Computed values

[r²SCANh] MgPb₃Sn₂Se₆ (space group #156), neutral Pb_Se (site 6 of 6), 36-atom supercell (remark: doubtful: the moment doesn't fit the electron count, so bands are partly filled on this k-mesh): calculated gap between filled and empty levels = 0.000 eV, net spin moment of the cell = 1.5 μB, largest spin moment on one atom = 0.290 μB
[SCAN+rVV10] AgIn₃(112̄0) surface (space group #187), 4.8 Å thick: work function = 4.30 eV
[PET-OMat-S (machine-learned potential)] Sc₃MnC₃ (space group #63): bulk modulus = 141 GPa
[PBEsol] CuIrS₂(110) surface (space group #11), 12.2 Å thick: surface energy = 1.06 J/m²
[HSE12s] RaS₂(010) surface (space group #15), 4.8 Å thick: ionization potential = 5.72 eV
[HSE06] ordered Sn₀.₅Ge₀.₅ (space group #115), P_Ge (next to 2 Ge and 2 Sn), 1/16 substitution: density of states within about 0.4 eV of the Fermi level = 0.110 states/eV per atom
[r2SCAN] Pt₃Bi₄Te₂(101̄0) surface (space group #157), 18.3 Å thick: work function = 4.67 eV
[OFR2] Fe3Ge (space group Fm-3m): density of states within about 0.4 eV of the Fermi level = 0.869 states/eV per atom, spin polarisation near the Fermi level = -32.91 %, largest spin moment on one atom = 2.529 μB [observed: Fe3Ge (Pm-3m): ordered moment 2.2 μB (for Fe, by magnetisation measurements)]
[r2SCAN] CuHg₂BSe₄ (space group #82), Al_B, 1/5 substitution: substitution energy = -2.21 eV
[HSE06] Rb₂RuI₆(111) surface (space group #225), 19.1 Å thick: ionization potential = 6.00 eV
[OFR2] ordered Hf₀.₇₅Ti₀.₂₅Al₂ (space group #160), Zr_Ti, 1/4 substitution (remark: doubtful: it includes the strain energy of another functional's geometry): substitution energy = -0.66 eV
[r2SCAN] SrSnO₃ (strontium stannate) (space group #167), Ag_Sr, 25% Ag doping (remark: doubtful: the cells may differ in a second way, such as a distortion that only some of them made, so their differences needn't come from the stated change): largest spin moment on one atom = 0.368 μB
[r²SCAN+rVV10] GeBiGaTe₄ (space group #12), sheet, 1 ML: calculated band gap = 0.00 eV
[r²SCAN+rVV10] LaPdCuSn₂(100) surface (space group #129), 6.7 Å thick: density of states within about 0.2 eV of the Fermi level = 0.741 states/eV per atom
[vdW-DF2] ordered In₀.₅Ga₀.₅P₀.₂₅Sb₀.₇₅ (space group #166), neutral Ga_Sb (next to 6 Ga), 32-site supercell, all Δμ = 0 relative to the elemental phases (remark: doubtful: it includes the strain energy of another functional's geometry): defect formation energy = -0.61 eV
[HSE06] YRu₂Ga₂B (space group #123), Cu_Ru, 1/8 substitution: density of states within about 0.4 eV of the Fermi level = 0.294 states/eV per atom
[rev-vdW-DF2] Pd₆AuSb₂ (space group #12) (remark: doubtful: it includes the strain energy of another functional's geometry): energy of formation = -0.18 eV per atom
[HSE06] Rb₄IrO₄(010) surface (space group #12), 6.5 Å thick: surface energy = 0.42 J/m²
[r²SCAN+rVV10] CoAu₂AgIn (space group #156): density of states within about 0.2 eV of the Fermi level = 0.374 states/eV per atom, spin polarisation near the Fermi level = -22.08 %, largest spin moment on one atom = 1.991 μB
[r2SCAN] Y2SiS (space group I41/amd), (110) surface, 9.9 Å film: calculated band gap = 0.00 eV
[PBEsol] Zr₂Pt₃NiSi₄ (space group #115), Pd_Ni, 1/4 substitution: density of states within about 0.4 eV of the Fermi level = 0.400 states/eV per atom
[PBEsol+D3(BJ)] K4H3F (space group I4/mmm), neutral H vacancy (site 2 of 2), 32-atom cell, from the pure elements (remark: doubtful: it includes the strain energy of another functional's geometry): defect formation energy = 1.14 eV
[BEEF-vdW] Ca₂Pt₂Cd(010) surface (space group #71), 5.8 Å thick: density of states within about 0.2 eV of the Fermi level = 0.375 states/eV per atom
[rigid-ion Morse (force field)] Ca₂ZnO₃(100) surface (space group #71), 9.7 Å thick: surface energy = 1.43 J/m²